Simulation summary

* zinc-blende indium bismuthide, (110)-plane biaxial strain: -2.4%, cell clamped out of plane: PBE (remark: doubtful) density of states within about 0.2 eV of the Fermi level 0.099 states/eV per atom
* Cd2MgF6 (P-3m1): PBEsol lowest optical phonon at the zone centre (negative if imaginary) 80.66 cm⁻¹, mean electronic relative permittivity 2.671, long-wavelength refractive index (mean over directions) 1.635, birefringence (extraordinary less ordinary index) -0.001
* Ti2WAl5 (No. 25), ε_biax = -1% in the (001) plane: PBEsol density of states within about 0.2 eV of the Fermi level 0.589 states/eV per atom, energy relative to the unstrained cell 1.884 meV/atom, mean in-plane stress, positive in tension -1.907 GPa
* titanium orthosilicate (No. 3): PBE calculated band gap 3.98 eV
* ordered In0.5Ga0.5Se (No. 187): PBE+D3(BJ) elastic constant C33 37.13 GPa, elastic constant C44 8.36 GPa, Poisson's ratio (Hill average) 0.264
* La5Si5I3 (No. 12), ε_biax = -1% in the (001) plane: PET-OMat-S (machine-learned potential) energy relative to the unstrained cell 1.343 meV/atom, mean in-plane stress, positive in tension -0.740 GPa
* aluminium tantalate (No. 12), ε_biax = -1.5% in the (001) plane: PBE lattice constant a 12.08 Å, lattice constant b 3.755 Å, lattice constant c 6.568 Å, density 6.355 g/cm³, mean distance to the nearest neighbour 1.864 Å, shortest distance from O to its first shell of neighbours 1.821 Å [experiment: AlTaO4 (C2/m): a = 12.135, b = 3.776, c = 6.449 Å (database entry for the structure in Z. Anorg. Allg. Chem. 596, on the paper's own axes); unstrained AlTaO4 (alumotantite, Pbcn): density 7.47 g/cm³]
* ordered Hf0.25Ti0.75Si (No. 6), +2% uniaxial deformation along [010]: PBE density of states within about 0.2 eV of the Fermi level 0.295 states/eV per atom, energy relative to the unstrained cell 3.586 meV/atom, uniaxial stress, positive in tension 3.910 GPa
* Ba2ZrGeO6 (Fm-3m): HSE06@PBE calculated smallest direct gap 5.841 eV
* LuFe4Ga2 (No. 136): PBE net moment 1.02 μB per atom
* La2GeSiO7 (No. 8): HSEsol calculated band gap 5.93 eV
* Ba2AgO6I (Fm-3m): PBE+D3(BJ) calculated band gap 0.00 eV
* Ti2Nb2Co5Ni (No. 123): r2SCAN calculated band gap 0.00 eV
* ordered Cs0.6Na0.4Cl (No. 123): PBE calculated band gap 4.35 eV
* ordered WSe0.5Te1.5 (No. 44), Imm2 site ordering, fraction of unlike pairs = 29%: MACE-MPA-0 (machine-learned potential) (remark: doubtful: it includes the strain energy of another functional's geometry) energy of formation -0.21 eV per atom
* NiAs-type nickel(II) telluride (No. 194), ε_biax = -1.5% in the (0001) plane: LDA lowest optical phonon at the zone centre (negative if imaginary) 119.4 cm⁻¹
* germanium monoselenide, two-dimensional structure, ε_biax = +1% in plane: HSE06 (remark: doubtful) electron affinity 3.03 eV
* Ti2CN (No. 166): GFN1-xTB (tight binding) volume 9.5 Å³ per atom
* ScGa2AlO6 (No. 146), ε_biax = -2% in the (0001) plane: PBEsol lattice constant a 4.939 Å, lattice constant c 13.63 Å, density 5.320 g/cm³, mean distance to the nearest neighbour 1.905 Å, shortest distance from Al to its first shell of neighbours 1.872 Å, longest distance from Al to its first shell of neighbours 1.974 Å
* CsTlCl2 (No. 164): PBE calculated smallest direct gap 3.651 eV
* WCrP2Cl2 (No. 187), pressurized to 0.5 GPa: rev-vdW-DF2 density of states within about 0.2 eV of the Fermi level 0.828 states/eV per atom
* orthorhombic zinc monoantimonide (No. 61): PET-OMat-S (machine-learned potential) volume 25.2 Å³ per atom [experiment: volume 24.41 Å³/atom (diffraction)]
* ordered SnS0.5Se0.5, two-dimensional structure: HSE03 electron affinity 3.18 eV
* tin triphosphide (No. 166), +3% uniaxial deformation along [0001]: PBE lowest optical phonon at the zone centre (negative if imaginary) 72.35 cm⁻¹
* InGaAlAs3 (P3m1): GFN1-xTB (tight binding) bulk modulus 60 GPa
* GeSi2O6 (No. 21), +3% [001] uniaxial strain, lateral dimensions fixed: HSE06@PBE calculated smallest direct gap 6.533 eV
* Tl2Cd2CuO6 (No. 139): PBEsol (remark: doubtful: it includes the strain energy of another functional's geometry) energy of formation -0.65 eV per atom
* PbGeSi14 (No. 111): PBE (remark: doubtful: the gap is so narrow that the bands may be crossed or inverted) calculated band gap 0.04 eV
* Ca2ScNbO6 (No. 123): HSEsol calculated smallest direct gap 2.713 eV
* ordered Sr0.5Ba0.5TiO3 (No. 123), ε_biax = -2% in the (001) plane: PBEsol mean in-plane stress, positive in tension -8.330 GPa
* ordered In0.25Ga0.5Al0.25As (No. 6): r2SCAN mean electron mass 0.07 electron masses
* gallium(II) telluride, two-dimensional structure, ε_biax = +1% in plane: r2SCAN mean electron mass 0.28 electron masses